r2SCAN run on CoSn-type RhPb finished: formation energy = -0.1 eV atom⁻¹; vs observed: formation enthalpy -33 kJ/mol (high-temperature direct synthesis calorimetry)